Simulation summary

ordered In₀.₇₅Ga₀.₂₅Se₀.₇₅S₀.₂₅ in P3m1, under biaxial strain of +1.2% in the (0001) plane / r²SCAN+rVV10 / volume 27.8 Å³/atom
TlPbI₃ in Pm-3m / DFT-PBE / energy of formation -0.64 eV/atom
ordered InP₀.₂₅As₀.₅Sb₀.₂₅ in Amm2 / DFT (LDA) / energy of formation -0.16 eV/atom
Sr₃Ni₂Sn₄O₁₄ in C2 / PBE+U / largest spin moment on one atom 2.090 μB
AlB₃P₄ in P-6m2 / PBE+D3 / volume 18.6 Å³/atom
GaAl₂As₃ in P3m1, uniaxial strain ε = +1.6% along [1-100] / DFT-PBEsol (remark: doubtful) / static permittivity 13.2
antiperovskite La3InN in Pm-3m, at 1 GPa / DFT-r2SCAN / volume 26.7 Å³/atom; vs experiment: La3InN (Pm-3m) at ambient pressure: volume = 26.96 Å³/atom (diffraction)
MnCoPtNi in Pmmm, (100) biaxial strain, ε_∥ = -2.25%, ε_⊥ = 0 / WC / calculated band gap 0.00 eV